At the PET-MAD-S 1.6 (machine-learned potential) level, InAl₃N₂As₂ (P3m1, no. 156) shows a mean atomic volume of 17.4 Å³/atom.
According to mBEEF, Co₂RuSi₂ (I4/mmm, no. 139) (biaxial ε∥ = +1%, (001) plane) has a mean atomic volume of 11.9 Å³/atom.
At the DFT (LDA) level, Pd₃Sn₂S₂ (R-3m, no. 166) shows a mean atomic volume of 18.4 Å³/atom.
At the DFT-r2SCAN level, Hg2ZnSSe2 (Cm) shows a mean atomic volume of 25.8 Å³/atom.
At the optB88-vdW level, Sn₃NbS₂Se₃ (P3m1, no. 156) shows a mean atomic volume of 24.9 Å³/atom.
According to DFT (LDA), CaAlAg4 (F-43m) has a mean atomic volume of 18.5 Å³/atom.
At the DFT-r2SCAN level, LiScNiPb (F-43m, no. 216) shows a mean atomic volume of 16.2 Å³/atom.
At the DFT-PBEsol level, Y₂Ni₂Te (P-6m2, no. 187) shows a mean atomic volume of 21.5 Å³/atom.
At the BEEF-vdW level, Pt₈SnGe (C2/m, no. 12) shows a mean atomic volume of 17.8 Å³/atom.
According to r2SCAN+D3(BJ), Li₂ZrI₆ (R-3, no. 148) has a mean atomic volume of 34.1 Å³/atom.
According to BLYP, CaSc₂TiO₆ (R-3, no. 148) has a mean atomic volume of 13.9 Å³/atom.
At the MACE-MPA-0 (machine-learned potential) level, KInO2 (P63/mmc) (+1% biaxial strain in the (11-20) plane) shows a mean atomic volume of 15.4 Å³/atom.
According to DFT-HSE06, SrZrO₃ (P6₃/mmc, no. 194) has a mean atomic volume of 14.7 Å³/atom. Experiment gives SrZrO3 (Pnma) a volume of 13.79 Å³/atom (diffraction).
According to DFT-PBEsol, Mg₂CdZn₂S₅ (I-4m2, no. 119) (biaxial ε∥ = -1.5%, (001) plane) has a mean atomic volume of 21.3 Å³/atom.
According to DFT-HSE06, ZrGe₂ (Cmcm, no. 63) has a mean atomic volume of 18.1 Å³/atom. In the lab, ZrGe2 (Cmcm) shows a volume of 17.78 Å³/atom (diffraction).
According to HSEsol, Li₂PdSb (F-43m, no. 216) has a mean atomic volume of 15.4 Å³/atom.
According to MS0, Zr₂CO (R-3m, no. 166) (under 2 GPa) has a mean atomic volume of 12.5 Å³/atom.
At the SCAN+rVV10 level, NaLiMgCl₄ (P2/m, no. 10) shows a mean atomic volume of 20.8 Å³/atom.
At the PET-OMat-S (machine-learned potential) level, tetragonal Mn₃Ga (+2% uniaxial strain parallel to [001]) shows a mean atomic volume of 12.6 Å³/atom.
According to DFT-PBEsol, Ag₂ZnPbTe₄ (I-4, no. 82) has a mean atomic volume of 31.9 Å³/atom.
According to DFT-PBEsol, SrV₂O₆ (C2/m, no. 12) has a mean atomic volume of 16.4 Å³/atom. Measurements on SrV2O6 (Pnma) find a volume of 12.49 Å³/atom (diffraction).
At the BEEF-vdW level, Mg₂SeTe (I-42d, no. 122) shows a mean atomic volume of 30.8 Å³/atom.
According to BEEF-vdW, Zr₅TaAu₂ (P-4m2, no. 115) has a mean atomic volume of 20.6 Å³/atom.
According to rev-vdW-DF2, Ti₃Al (Fmmm, no. 69) has a mean atomic volume of 16.4 Å³/atom. Measurements on Ti3Al (P63/mmc) find a volume of 16.72 Å³/atom (300 K, diffraction).